B5AlN4As2 (R3) (keeping the B5AlN4P2 lattice) was studied in SCAN, where its computed band-gap energy equals 2.15 eV. Within DFT (r2SCAN), Pb4S2SeTe (I-42m) is found to have a volume per atom of 39.6 Å³ per atom. Within DFT (r2SCAN), ε-tungsten hemicarbide (-1% biaxial strain parallel to (11-20)) is found to have a volume per atom of 12.4 Å³ per atom. Within AM05, Au3Cu4In2 (C2/m) (remark: doubtful: it includes the strain energy of another functional's geometry) is found to have a ΔHf of -0.07 eV/atom. Within DFT (r2SCAN), AlTaNi2 (P4/mmm) is found to have a bulk modulus B0 of 201 GPa. Within DFT (r2SCAN), indium pyrosilicate (P2_1/m) (under uniaxial strain of +0.75% in the [100] direction) is found to have a maximum first-shell In–neighbour separation r_max of 2.516 Å and a mean strain normal to the load axis of -0.269 %. Within DFT-PBEsol, KNbO3 (Pm-3m) (+1% uniaxial strain along [001]) (remark: doubtful: two programs disagree under PBEsol) is found to have an imaginary refractive index (193 nm) of 0.569. Mo3WO12 (Cm) was studied in hybrid DFT (HSE06), where its computed band-gap energy equals 2.98 eV. In experiments on PbS (cubic, Fm-3m) at ambient pressure, the band gap is 0.41 eV (298 K). lead sulphide (Pm-3m) (at a pressure of 3 GPa) was studied in PBEsol+D3, where its computed band-gap energy equals 0.00 eV. LaPtAu2 (C2/c) (at a pressure of 1.5 GPa) was studied in DFT (r2SCAN), where its maximum first-shell Pt–neighbour separation r_max equals 3.102 Å and its dilatation ΔV/V equals -1.268 %. Measurements on unstrained Fe3Sn (P63/mmc) find an ordered moment of 2.2 μB (for Fe, saturation magnetisation). Fe3Sn (P63/mmc) (+1% biaxial strain in the (10-10) plane) was studied in hybrid DFT (HSE06) (remark: doubtful: the cells may differ in a second way, such as a distortion that only some of them made, so their differences needn't come from the stated change), where its average DOS within approximately ±0.2 eV of the Fermi level equals 0.305 states/eV per atom, its spin polarization near the Fermi level equals -20.39 %, its max. atomic spin moment ms equals 3.074 μB, its energy relative to the unstrained structure equals 0.249 meV/atom and its mean biaxial stress (tension positive) equals 1.281 GPa. CuTaVO6 (P-1) (P-1 chemical order, 67% hetero-pairs) was studied in DFT (r2SCAN) (remark: not the ground state), where its volume per atom equals 11.6 Å³ per atom. In the lab, Sb2O3 (cubic, Fd-3m) shows a refractive index of 2.087 (at 589 nm, 298 K). diantimony trioxide (P2_1/m) was studied in HSE06+BSE, where its Eb (lowest direct exciton) equals 0.525 eV, its first bright exciton energy EX equals 3.417 eV and its refractive index at 589 nm including excitonic effects equals 2.400. Within BLYP, NaInHfF6 (P312) (+3% biaxial strain parallel to (10-10)) is found to have a computed band-gap energy of 4.75 eV. WPt3 (P63/mmc) was studied in DFT (r2SCAN), where its density equals 20.83 g cm⁻³, its average distance from each atom to its closest neighbor equals 2.703 Å, its a equals 5.532 Å, its unit-cell edge length c equals 4.627 Å and its ⟨dNN⟩ (Pt site, 12-fold coordination) equals 2.793 Å. Co3Ge (Fm-3m) was studied in hybrid DFT (HSE06), where its net magnetic moment μ equals 1.14 μ_B/atom. OsAsSe (P2_1/c) was studied in hybrid DFT (HSE06), where its ⟨dNN⟩ (Os site, 6-fold coordination) equals 2.463 Å. Within WC, InScPt2Ga2 (P-3m1) (at a pressure of 2.5 GPa) is found to have an average DOS within approximately ±0.2 eV of the Fermi level of 0.447 states/eV per atom. Sr2Ca4SeTe5 (C2/m) (under uniaxial strain of +2% in the [010] direction) was studied in HSE12s, where its computed lowest direct bandgap equals 2.903 eV. Within DFT (r2SCAN), Mg4RuAg3 (P4/mmm) is found to have a volume per atom of 17.1 Å³ per atom. Pt2RhCoAl4 (Cmmm) was studied in DFT-PBEsol, where its ΔHf equals -0.89 eV/atom. Within DFT (r2SCAN), Ge3Se4 (C2/m) (-0.8% biaxial strain parallel to (010)) is found to have a volume per atom of 22.7 Å³ per atom. Within DFT (r2SCAN), CuCr5Se8 (F-43m) (ε_biax = +2.4% in the (001) plane, all other strains zero) is found to have an average DOS within approximately ±0.4 eV of the Fermi level of 0.290 states/eV per atom, a spin polarization near the Fermi level of 83.99 %, a max. atomic spin moment ms of 3.616 μB, an energy relative to the unstrained structure of 11.13 meV/atom and a mean biaxial stress (tension positive) of 3.522 GPa. CdPb5S2Se4 (P1) (keeping the CdHg5S2Se4 lattice) was studied in DFT (LDA), where its computed band-gap energy equals 0.34 eV.